Q: What does r2SCAN+rVV10 give for C₄₂H₂₄N₁₆Se₂ [P1̄, no. 2]?
A: The volume is 11.2 Å³/atom.

Q: What does r2SCAN+D3(BJ) give for CuS₂C₂O₆F₆ [P1̄, no. 2] (ε_[010] = -1%, uniaxial)?
A: The volume is 12.2 Å³/atom.
In the lab, unstrained CuS2C2O6F6 (P-1) shows a volume of 13.02 Å³/atom (diffraction).

Task: estimate the DFT (r2SCAN) result for calcium orthovanadate [C2/m, no. 12] (ε_[010] = -2.25%, uniaxial).
Answer: volume 12.9 Å³/atom

Q: What does PET-OMat-S (machine-learned potential) give for Fe₃GaN [Cmcm, no. 63] (+1.5% isotropic strain within the (001) plane)?
A: The volume is 10.9 Å³/atom.

Task: estimate the DFT-PBEsol result for CsDyO₂ [R3̄m, no. 166].
Answer: volume 18.1 Å³/atom

Task: estimate the DFT-PBEsol result for Al7P6Sb [Cm].
Answer: volume 21.5 Å³/atom

Q: What does DFT (r2SCAN) give for SrAg₄ [I4/mmm, no. 139]?
A: The volume is 23.3 Å³/atom.

Task: estimate the DFT (r2SCAN) result for Ag₂Al₂S₃Te [C2, no. 5] (ε_[001] = -0.8%, uniaxial).
Answer: volume 23.2 Å³/atom